First-principles data

[DFT (PBE)] AsFeLi(100) slab (P4/nmm), film thickness 7.6 Å: mean distance to the closest neighbouring atom = 2.417 Å, z_max − z_min of the slab's atomic positions = 5.871 Å, minimum interatomic distance = 2.322 Å
[GLLB-SC] Mo2S2SeTe (Cm), two-dimensional crystal, 2 ML (remark: doubtful): electron effective mass m* = 0.75 m₀
[DFT (PBE)] CGe2Si5(100) slab (I-4), film thickness 10.5 Å: EA = 4.39 eV
[PBE+D3(BJ)] corundum-type In2O3(0001) slab, film thickness 9.8 Å: surface energy per unit area = 1.34 J m⁻²
[r2SCAN meta-GGA] chalcopyrite As2CdSi(110) slab (I-42d), film thickness 8.5 Å: EA = 4.32 eV [measured: As2CdSi (chalcopyrite, I-42d): electron affinity = 3.85 eV]
[r2SCAN meta-GGA] FeRu3 (P63/mmc): density of states within about 0.2 eV of the Fermi energy = 0.837 states/eV per atom
[r2SCAN meta-GGA] CHf2N (P4/mmm): Debye temperature Θ_D from the average sound velocity = 560.8 K
[rigid-ion Morse (force field)] ordered Sn0.5Si0.5O2(010) slab (Cmmm), film thickness 12.9 Å: surface energy per unit area = 1.94 J m⁻²
[DFT (PBEsol)] ordered Sn0.2Si0.8C (P3m1), gallium atom occupying a silicon lattice site (site 1 of 4), substituted fraction x = 1/16 (remark: doubtful): mean distance between the dopant and its 4 nearest neighbours = 2.016 Å
[DFT-LDA] Al9BaFe2 (P6/mmm) (remark: doubtful): density of states within about 0.4 eV of the Fermi energy = 0.533 states/eV per atom
[GLLB-SC] CGe (P63/mmc), two-dimensional crystal, 4 ML: calculated band gap = 1.91 eV
[PET-MAD-S 1.6 (machine-learned potential)] LaTh3Zn2 (Fmm2): Hill-averaged shear modulus G_H = 18.97 GPa, Hill Young's modulus E_H = 51.08 GPa, Γ-point frequency of the computational cell's topmost phonon branch = 142.3 cm^-1, polycrystalline Poisson's ratio ν (Hill average) = 0.347, longitudinal sound velocity v_l (polycrystalline) = 2.869 km/s, S-wave velocity of the polycrystalline material = 1.390 km/s
[rev-vdW-DF2] α-SeSn, two-dimensional crystal, 2 ML (remark: doubtful): cleavage energy = 0.49 J m⁻²
[r2SCAN meta-GGA] Re2Ni4GaAl (C2/m), (100) surface, 10.6 Å film (remark: doubtful: it includes the strain energy of another functional's geometry): surface energy per unit area = 2.38 J m⁻²
[SevenNet-0 (machine-learned potential)] ZrSiC2 (R3m): enthalpy of formation = -0.11 eV/atom
[DFT (PBE)] In2GaAl5N8 (P3m1), neutral Al vacancy (site 4 of 5), 48-atom cell (remark: doubtful: the moment doesn't fit the electron count, so bands are partly filled on this k-mesh): calculated largest eigenvalue gap in the neighborhood of the Fermi level = 0.775 eV, calculated energy gap between occupied and unoccupied states = 0.000 eV
[DFT-LDA] CuNiS2Se2(110) slab (P2/m), film thickness 11.6 Å (remark: doubtful: it includes the strain energy of another functional's geometry): surface energy per unit area = 0.45 J m⁻²
[DFT (PBE)] Mg3Sn(0001) slab (P63/mmc), film thickness 7.7 Å: surface energy per unit area = 0.54 J m⁻²
[RPBE] ordered Mg0.25Zn0.75S(11-20) slab (P3m1), film thickness 7.7 Å: EA = 2.86 eV
[DFT (PBE)] gray As (R-3m), (11-20) surface, 5.7 Å film: mean distance to the closest neighbouring atom = 2.390 Å, z_max − z_min of the slab's atomic positions = 3.525 Å, minimum interatomic distance = 2.291 Å
[DFT (PBEsol)] C2KLaO6 (Cm): reciprocal of the direction-averaged inverse hole effective mass = 2.916 m₀, Hill-averaged shear modulus G_H = 19.92 GPa, Hill Young's modulus E_H = 50.69 GPa, polycrystalline Poisson's ratio ν (Hill average) = 0.272, longitudinal sound velocity v_l (polycrystalline) = 4.145 km/s
[DFT (PBE)] hexagonal-diamond Ge(11-20) slab (P63/mmc), H-passivated thin film, t = 12.2 Å: EA = 3.53 eV
[HSE06@PBE] Br2Pb (P63mc), two-dimensional crystal, 2 ML: calculated band gap = 3.53 eV [measured: bulk Br2Pb (Pnma): optical gap = 3.93 eV (8 K, two-photon excitation spectroscopy)]
[PBE+D3(BJ)] cotunnite-type SrH2 (Pnma), K substituting for Sr, 1 in 8 (remark: doubtful): total spin magnetic moment of the cell = 0.114 Bohr magnetons, maximum spin magnetic moment on a single atom = 0.004 Bohr magnetons